First-principles data

formula & symmetry & functional & result & expt. \\
\hline
orthorhombic Ba1 In2 La2 Se7 & #55 & DFT (LDA) & unit cell dimension a 11.878 Å; b-axis lattice constant 12.659 Å; lattice constant c 4.144 Å & - \\
CuAl2-type FeGe$_2$ & - & PBE0 & unit cell dimension a 5.982 Å; lattice constant c 4.949 Å & a = 5.908, c = 4.957 Å (C16) \\
α-SnSe & - & r²SCAN+rVV10 & unit cell dimension a 11.528 Å; b-axis lattice constant 4.121 Å; lattice constant c 4.576 Å & a = 11.515, b = 4.159, c = 4.451 Å (on the paper's own axes) \\
Ni2ZrSn & Fm-3m & r²SCAN0 & unit cell dimension a 6.227 Å & a = 6.276 Å (diffraction) \\
tetragonal Eu1 Ge1 Li2 S4 & #121 & vdW-DF-cx & unit cell dimension a 6.526 Å; lattice constant c 7.486 Å & a = 6.545, c = 7.696 Å \\
hexagonal Mo3 Ni2 O8 & #186 & LAK & unit cell dimension a 5.790 Å; lattice constant c 10.008 Å & a = 5.757, c = 9.88 Å (300 K, powder diffraction) \\
AlSb & F-43m & BEEF-vdW & unit cell dimension a 6.256 Å & a = 6.136 Å (zincblende, 298 K) \\
pretulite (ScPO$_4$) & - & r²SCAN+D4 & unit cell dimension a 6.567 Å; lattice constant c 5.785 Å & a = 6.574, c = 5.791 Å (diffraction) \\